DFT results

Within HISS, In2GeTe (I-42d, no. 122) (+1.6% biaxial strain in the (001) plane) is found to have a V/N of 32.6 A^3/atom.
Within BEEF-vdW, Ge2Y2S5 (P-3m1, no. 164) is found to have a V/N of 24.3 A^3/atom.
GaSc3N3As (P3m1, no. 156) was studied in SCAN, where its V/N equals 16.2 A^3/atom.
Within LDA, HfRhNiCu (Pmmm, no. 47) (-1.6% biaxial strain in the (001) plane) is found to have a V/N of 13.0 A^3/atom.
Within MACE-MPA-0 (machine-learned potential), MnGaGe (P4/nmm) (-2.4% uniaxial strain along [100]) is found to have a V/N of 14.8 A^3/atom.
Within optB86b-vdW, Ir4Cu3 (R3, no. 146) (at 10 GPa) is found to have a V/N of 12.9 A^3/atom.
Within WC, YAuO2 (R-3m, no. 166) is found to have a V/N of 16.2 A^3/atom.
Within HSE06, Cs2RbAsF6 (Fm-3m, no. 225) is found to have a V/N of 21.4 A^3/atom.
Within PET-OMat-S (machine-learned potential), GaAlNP (P-4m2) is found to have a V/N of 15.5 A^3/atom.
Al4P2AsSb (I-4, no. 82) was studied in r2SCAN, where its V/N equals 23.1 A^3/atom.
Ta2WSi6 (C222, no. 21) was studied in PET-OMat-S (machine-learned potential), where its V/N equals 14.3 A^3/atom.
ScRhPtPd (Pmmm) was studied in HSE06, where its V/N equals 15.3 A^3/atom.
Within LDA, TaZn3 (P4/mmm, no. 123) is found to have a V/N of 14.0 A^3/atom.
In the lab, ZrS (P4/nmm) shows a volume of 19.88 Å³/atom (diffraction). rocksalt zirconium monosulfide was studied in HSE06, where its V/N equals 17.5 A^3/atom.
InGa3AlP5 (Imm2) was studied in r2SCAN, where its V/N equals 21.4 A^3/atom.
Within LDA+SOC, In3AlP4 (R3m, no. 160) is found to have a V/N of 23.5 A^3/atom.
Tl2Ga2S3Te (P3m1, no. 156) (at 0.5 GPa) was studied in rVV10, where its V/N equals 27.6 A^3/atom.
MgZn7SSe7 (P3m1, no. 156) was studied in PET-OMAD-S (machine-learned potential), where its V/N equals 22.4 A^3/atom.
In the lab, unstrained TeO2 (P41212) shows a volume of 14.70 Å³/atom (diffraction). Within PBEsol, alpha-tellurium dioxide (P41212, no. 92) (+1.2% uniaxial strain along [100]) is found to have a V/N of 14.6 A^3/atom.
Within PBEsol, Pt3Pd (I4/mmm, no. 139) (-1.5% biaxial strain in the (001) plane) is found to have a V/N of 14.7 A^3/atom.
Within HSE06, La2CuAuZn4Sn2 (Amm2) is found to have a V/N of 21.7 A^3/atom.
Within r2SCAN+rVV10, TiMo2Ga9 (Fmmm, no. 69) is found to have a V/N of 14.9 A^3/atom.
Sr3Al (P4/mmm, no. 123) was studied in vdW-DF2, where its V/N equals 42.3 A^3/atom.
MgCdPt2In2 (P-4m2, no. 115) was studied in HSE06, where its V/N equals 21.5 A^3/atom.